| Crystal | Space group | System | experimental value | Functional | Remark | Average volume per atom [A^3/atom] |
|---|---|---|---|---|---|---|
| Ti4InGeN2 | P-6m2 | - | - | PET-MAD-S 1.6 (machine-learned potential) | - | 13.6 |
| LuNiGa5 | P4/mmm | +4.5% biaxial strain in the (001) plane | - | HSE06 | - | 18.0 |
| Cd4SSe2Te | P-4m2 | -0.5% uniaxial strain along [001] | - | PBEsol | - | 28.7 |
| CuV3O8 | C2/m | -1% biaxial strain parallel to (010) | - | r2SCAN | - | 11.9 |
| PtAs2 | Pa-3 | - | volume 17.70 Å³/atom (diffraction) | r2SCAN | - | 18.1 |
| La5SeP4 | R-3m | - | - | HSE06 | - | 27.7 |
| Nb2MoGe2 | P4/mbm | - | - | HSEsol | - | 15.7 |
| carbon disulfide | P42/mnm | - | - | optB86b-vdW | - | 26.0 |
| Yb3Ag2HgGe3 | Cm | - | - | r2SCAN | - | 21.1 |
| BiTeF | P3m1 | - | - | rev-vdW-DF2 | - | 25.0 |
| CuCd2InSe4 | Cm | - | - | PET-MAD-S 1.6 (machine-learned potential) | - | 26.6 |
| Sr6SnO8 | Fm-3m | - | - | LDA | - | 16.6 |
| Cs2RbSbF6 | Fm-3m | - | - | PBEsol | - | 22.5 |
| BaIn2O4 | R-3m | - | BaIn2O4 (P21/c): volume 14.68 Å³/atom (diffraction) | HSE06+D3 | - | 17.0 |
| SrAg2Si2 | I4/mmm | -2% biaxial strain parallel to (001) | unstrained SrAg2Si2 (I4/mmm): volume 20.11 Å³/atom (diffraction) | PBEsol | - | 19.1 |
| C32H30O8S2 | P-1 | at 1 GPa | C32H30O8S2 (P-1) at ambient pressure: volume 9.78 Å³/atom (100 K, diffraction) | HSE06+D3(BJ) | doubtful: the cell isn't fully relaxed | 9.0 |